Calculated properties

## IrPdNi2Si2Ge2 (Pm, no. 6), biaxially strained by -0.75% in the (001) plane
PBEsol results
volume per atom: 13.7 Å³ per atom

## TaWCSi (C2/m, no. 12), biaxially strained by +1.2% in the (001) plane
PBEsol results
a-axis length: 11.27 angstrom
b-axis lattice constant: 3.124 angstrom
c-axis length: 6.256 angstrom
ρ: 12.85 g cm⁻³
mean nearest-neighbour (NN) spacing: 2.266 angstrom
minimum distance from Si to its nearest neighbors: 2.480 angstrom

## HfSn2SiO8 (Pmmm, no. 47)
SevenNet-0 (machine-learned potential) results
volume per atom: 11.5 Å³ per atom

## HfZrTiN3 (P3m1), +1.6% biaxial strain in the (0001) plane, other dimensions held
MACE-MPA-0 (machine-learned potential) results
strain energy per atom: 10.34 meV per atom
average of the two in-plane principal stresses (tension taken as positive): 8.918 GPa

## EuPdPtAs2 (P4/nmm, no. 129)
SevenNet-0 (machine-learned potential) results
volume per atom: 20.0 Å³ per atom

## CuO (P42/mmc), +2.4% uniaxial strain along [001]
CHGNet 0.3.0 (machine-learned potential) results
volume per atom: 11.2 Å³ per atom
experiment: unstrained CuO (C2/c): volume 9.85 Å³/atom (diffraction)

## Mo4AlC3 (P63/mmc), +3% uniaxial strain along [11-20]
PBEsol results
calculated band gap: 0.00 eV

## PbTiO2S (P4/mmm, no. 123)
PBE results
a-axis length: 3.969 angstrom
c-axis length: 4.988 angstrom
ρ: 6.742 g cm⁻³
mean nearest-neighbour (NN) spacing: 2.251 angstrom

## LaLuAl2O6 (I-42m, no. 121)
HSE06@PBE results
calculated direct gap E_g,dir: 5.592 eV

## Ba2AlTaO6 (Fm-3m, no. 225)
LAK results
average electron effective mass: 1.00 mₑ

## InBP2 (R3m, no. 160)
PET-OMAD-S (machine-learned potential) results
E_f: 0.12 eV per atom

## GeSi2O6 (C222, no. 21)
AM05 results
calculated direct gap E_g,dir: 4.719 eV

## coesite (SiO2) (C2/c, no. 15), biaxially strained by -1.5% in the (001) plane
PBEsol results
a-axis length: 7.069 angstrom
b-axis lattice constant: 12.25 angstrom
c-axis length: 7.174 angstrom
ρ: 2.937 g cm⁻³
mean nearest-neighbour (NN) spacing: 1.613 angstrom
minimum distance from O to its nearest neighbors: 1.596 angstrom
experiment: SiO2 (coesite, C2/c): a = 7.143, c = 12.36 Å (296 K, monoclinic setting with gamma = 120 deg, X-ray diffraction, on the paper's own axes); unstrained SiO2 (α tridymite, C2/c): density 2270 kg/m³

## Pb3In2O5F2 (I4/mmm, no. 139)
HSE06 results
calculated band gap: 3.08 eV

## Cu3VSe2S2 (Cmm2, no. 35), biaxially strained by -2.4% in the (010) plane
PET-OMAD-S+D3(BJ) (machine-learned potential) results
volume per atom: 18.1 Å³ per atom

## In3Ga2P2As3 (R3m, no. 160)
revPBE+D3(BJ) results
remark: doubtful: it includes the strain energy of another functional's geometry
E_f: -0.14 eV per atom